Calculated properties

Within DFT-LDA, rock-salt MgO is found to have an atomic volume of 9 Å³ per atom. Experimentally, it has a volume of 9.34 Å³/atom (diffraction).